Simulation summary

At the r²SCAN level, monoclinic RhAlBaO<sub>4</sub> [P2<sub>1</sub>/m, No. 11] shows a V/N of 13.4 Å³ per atom.

According to r2SCAN+rVV10, orthorhombic Rh<sub>3</sub>WAs<sub>5</sub> [Pnma, No. 62] has a V/N of 16.4 Å³ per atom.

At the r²SCAN level, MgTa2O4 [Pbcn] (no spin) shows a V/N of 11.1 Å³ per atom.

According to r²SCAN, monoclinic Sb<sub>2</sub>TeO<sub>8</sub> [P2<sub>1</sub>/c, No. 14] (spin polarization neglected) has a V/N of 11.5 Å³ per atom.

At the r²SCAN level, monoclinic Pd<sub>6</sub>B [C2/m, No. 12] (spin polarization neglected) shows a V/N of 14.0 Å³ per atom.

At the r²SCAN level, monoclinic IrNiMnScY [Cc, No. 9] shows a V/N of 18.3 Å³ per atom.

At the r²SCAN level, Sc3Mn3Al7Si5 [P63/mmc] shows a V/N of 14.7 Å³ per atom. Measurements on it find a volume of 15.24 Å³/atom (299 K, diffraction).

At the r²SCAN level, tetragonal SnCuTi<sub>2</sub> [P4/mmm, No. 123] shows a V/N of 16.7 Å³ per atom.